NbBO4 (I41/amd): theory against experiment

Density: calculated: r²SCAN 5.23 g/cm³; HSE06 5.29 g/cm³; r2SCANh 5.28 g/cm³; r2SCAN+rVV10 5.26 g/cm³; PBE 5.121 g/cm³; r2SCAN+U 5.23 g/cm³; r2SCAN+D4 5.26 g/cm³; optB86b-vdW 5.19 g/cm³; PBEsol 5.255 g/cm³; LDA 5.39 g/cm³ | measured: 5.27 g/cm³ (zircon type, X-ray density)
Lattice constant c: calculated: LDA 5.444 Å; PBEsol 5.472 Å; PBE 5.505 Å; r²SCAN 5.474 Å | measured: 5.476 Å (diffraction)
Lattice constant a: calculated: PBE 6.283 Å; PBEsol 6.22 Å; LDA 6.173 Å; r²SCAN 6.238 Å | measured: 6.214 Å (diffraction)
Volume: calculated: PBEsol 8.83 Å³/atom; r2SCAN+rVV10 8.82 Å³/atom; LDA 8.646 Å³/atom; SevenNet-l3i5 (machine-learned potential) 9.227 Å³/atom; r2SCAN+U 8.88 Å³/atom; PET-MAD-S 1.6 (machine-learned potential) 8.86 Å³/atom; r2SCANh 8.79 Å³/atom; PET-OMAD-S (machine-learned potential) 8.846 Å³/atom; SevenNet-0 (machine-learned potential) 9.222 Å³/atom; r2SCAN+D3(BJ) 8.819 Å³/atom; PBE 9.064 Å³/atom; WC 8.892 Å³/atom; r²SCAN 8.88 Å³/atom; HSE06 8.78 Å³/atom | measured: 8.81 Å³/atom (diffraction)